crystal & space group & case & theory & remark & result & lab value \\
\hline
NiAs-type molybdenum mononitride & - & uniaxial strain ε = -0.75% along [1-100] & PET-MAD-S 1.6 (machine-learned potential) & - & volume 10.0 Å³/atom & unstrained MoN (P63mc): volume 10.01 Å³/atom (diffraction) \\
lithium metasilicate (Li$_{2}$SiO$_{3}$) & Cmc2$_{1}$ & -2.4% biaxial strain parallel to (001) & r2SCAN & - & hole mass (harmonic mean over directions) 2.674 m_e; energy relative to the unstrained cell 7.151 meV/atom; mean in-plane stress, positive in tension -4.491 GPa & - \\
FeNi & C2/m & - & PBE & - & volume 11.4 Å³/atom & FeNi (P4/mmm): volume 11.49 Å³/atom (diffraction) \\
CK$_{4}$PbSe & R3m & - & HSE06@PBE & - & computed band gap 1.70 eV & - \\
dimolybdenum nitride (Mo$_{2}$N) & R-3m & uniaxial strain ε = +1.5% along [0001] & PBEsol & - & density of states within about 0.2 eV of the Fermi level 0.559 states/eV per atom; mean Fermi velocity 4.093 10⁵ m/s; energy relative to the unstrained cell 2.849 meV/atom; uniaxial stress, positive in tension 5.617 GPa & - \\
As$_{3}$Ga$_{6}$PSb$_{2}$ & Cm & - & PBEsol & - & volume 20.2 Å³/atom & - \\
zinc-blende InP & F-43m & -3% uniaxial strain along [110] & GLLB-SC & - & computed smallest direct gap 1.035 eV & unstrained InP (zincblende, F-43m): band gap 1.42 eV (0 K) \\
BaNi$_{2}$P$_{2}$ & I4/mmm & - & PBEsol & - & density of states within about 0.2 eV of the Fermi level 0.733 states/eV per atom & - \\
Fe3NiN & Pm-3m & - & RPBE & - & net moment 1.53 μB/atom & saturation moment per atom 1.43 μB (powder) \\
Cl$_{8}$HfTi & P2 & - & SevenNet-l3i5+D3(BJ) (machine-learned potential) & - & volume 25.9 Å³/atom & - \\
niobium (Nb) & - & - & PBE & - & volume 18.1 Å³/atom & volume 18.56 Å³/atom (diffraction) \\
wurtzite zinc selenide & - & +3% biaxial strain parallel to (0001), zero out-of-plane strain & Stillinger-Weber (force field) & without LO-TO splitting & top optical phonon 320 cm-1 & unstrained ZnSe (zinc blende, F-43m): highest zone-centre phonon 205 cm⁻¹ (powder, 300 K, Raman scattering) \\
CdMnSSe & Cm & - & LDA & - & largest spin moment on one atom 4.492 μB & - \\
cattierite (cobalt disulfide) & - & magnetic ordering: ferromagnetic & PBEsol & - & lattice constant a 5.397 Å; density 5.199 g/cm³ & CoS2 (Pa-3): a = 5.535 Å; CoS2 (cattierite, Pa-3): density 4.8 g/cm³ (calculated from X-ray cell) \\
ZrS2 & P42/nmc & - & LDA & - & lowest optical phonon at the zone centre (negative if imaginary) -50.31 cm⁻¹ & - \\
HfMoS$_{2}$Te$_{2}$ & P3m1 & - & PBEsol & - & density of states within about 0.2 eV of the Fermi level 0.409 states/eV per atom & - \\
silicon carbide (SiC) & Pmma & - & r2SCAN+D3(BJ) & doubtful: it includes the strain energy of another functional's geometry & energy of formation 0.53 eV/atom & SiC (β, F-43m): formation enthalpy -66.88 kJ/mol (298 K) \\
Br$_{2}$ClNi$_{2}$P & - & isolated sheet, uniaxial ΔL/L$_{0}$ = -1.5% along the in-plane direction orthogonal to a shortest lattice vector & PBEsol & - & density of states within about 0.2 eV of the Fermi level 0.424 states/eV per atom; spin polarisation near the Fermi level -12.55 %; largest spin moment on one atom 0.740 μB; uniaxial stress, positive in tension -1.027 N/m & - \\
GaInPSb & I-4m2 & - & PBE & - & energy of formation -0.15 eV/atom & - \\
rhombohedral silver bismuth selenide & R-3m & uniaxial strain ε = -1.5% along [0001] & SCAN & - & computed band gap 0.25 eV & unstrained AgBiSe2 (P-3m1): band gap 0.6 eV (at an unstated temperature) \\
AlBN$_{2}$ & P3m1 & - & rSCAN & - & energy of formation -1.16 eV/atom & - \\
CrHf$_{2}$MoN$_{4}$ & P4mm & - & PET-OMat-S (machine-learned potential) & not the ground state & shear modulus (Hill average) 106.9 GPa; Young's modulus (Hill average) 279.2 GPa; elastic constant C11 402.4 GPa; elastic constant C12 195.2 GPa; elastic constant C13 122.7 GPa; elastic constant C33 473.9 GPa & - \\
GeS$_{2}$Se$_{2}$Sn & - & isolated sheet, +2.4% equibiaxial in-plane strain & PBE & - & electron affinity 5.72 eV & - \\
CGeSi$_{2}$ & Pmn2$_{1}$ & - & GFN1-xTB (tight binding) & - & volume 16.2 Å³/atom & - \\
hafnium titanate (HfTiO$_{4}$) & P-42$_{1}$m & - & PW91 & - & computed band gap 2.29 eV & HfTiO4 (orthorhombic, Pbcn): optical gap 3.42 eV (nanostructure, nanocrystalline sputtered film, allowed indirect transition, optical transmission) \\
zinc-blende ZnS & F-43m & - & PET-OMat-S (machine-learned potential) & - & bulk modulus 69 GPa & bulk modulus 77.6 GPa (zincblende) \\
CsLuO$_{8}$S$_{2}$ & C2/m & - & r2SCAN & - & mean electron mass 0.56 m_e & - \\
LaNaO$_{6}$Ru$_{2}$ & P4/mmm & - & PBE & - & volume 12.1 Å³/atom & - \\
Fe3Al & Fm-3m & at 10 GPa & r2SCAN & - & net moment 1.75 μB/atom & Fe3Al (Fm-3m) at ambient pressure: saturation moment per atom 1.3 μB \\
BGaN$_{3}$Y & Cm & lattice parameters set to InGaBN$_{3}$ values & PBEsol & - & computed smallest direct gap 0.994 eV & - \\
GeMg$_{2}$O$_{6}$Si & Cc & uniaxial strain ε = +1.2% along [010] & PBE & - & hole mass (harmonic mean over directions) 4.153 m_e; energy relative to the unstrained cell 0.417 meV/atom; uniaxial stress, positive in tension 1.158 GPa & - \\
Pb$_{3}$Si$_{5}$ & Pmm2 & - & MACE-MPA-0 (machine-learned potential) & - & volume 27.5 Å³/atom & - \\